Crystal; Symmetry; Theory; Volume [Å³/atom]; measured
c-elemental silicon; -; SCAN; 20; volume = 20.02 Å³/atom (diffraction)
dibismuth tritelluride (Bi2Te3); No. 166; GFN1-xTB (tight binding); 31; volume = 33.95 Å³/atom (diffraction)
1T-SnSe2; P-3m1; r2SCAN+D3(BJ); 26; volume = 25.74 Å³/atom (diffraction)
ordered Hf0.5Zr0.5As2; No. 31; DFT-LDA; 18; -
hexagonal antiperovskite Ba3NSb; No. 194; PET-OMat-S (machine-learned potential); 35; -
Co3Fe; No. 221; DFT (PBEsol); 11; -
CdHgZnS3; Imm2; Stillinger-Weber (force field); 23; -
ordered Cs0.75Rb0.25Cl; No. 221; CHGNet 0.3.0 (machine-learned potential); 43; -